Computed values

Cd6Se5S (space group P-62m) | MACE-MPA-0 (machine-learned potential) | cell volume per atom 23.4 Å^3/atom
Zr3TaC2 (space group Pm) | r²SCAN+rVV10 | theoretical VBM–CBM gap 0.00 eV
Ge2HfSiO8 (space group Pmmm) | vdW-DF3-opt2 | cell volume per atom 10.0 Å^3/atom
ZrSSe (space group Pmn21) | r²SCAN+D3(BJ) | theoretical VBM–CBM gap 1.01 eV [measured: ZrSSe (alloy, P-3m1): band gap = 1.32 eV (optical absorption)]
Na6CrS4 (space group P63mc), spins alternating (0001) planes | PBEsol | cell volume per atom 21.5 Å^3/atom
Ni2InSn2 (space group P3m1) | PET-OMat-S (machine-learned potential) | lowest optical-branch frequency at the BZ center (negative for an imaginary mode) 73.32 cm-1
Ti2Nb2WRu3 (space group P4mm), P4mm order with 33% unlike pairs | r²SCAN+rVV10 (remark: doubtful: it includes the strain energy of another functional's geometry) | relative energy vs. the P4mm ordering with 17% heteroatomic pairs -12.43 meV/atom
Be2Zn5S4Se3 (space group R3m) | PET-MAD-S 1.6 (machine-learned potential) | C44 34.09 GPa | Voigt-Reuss-Hill Poisson ratio ν_VRH 0.280 | aggregate compressional wave velocity VP 5.312 km s⁻¹ | transverse sound velocity vt of the polycrystalline aggregate 2.937 km s⁻¹ | elastic-constant Debye temperature TD 362.7 K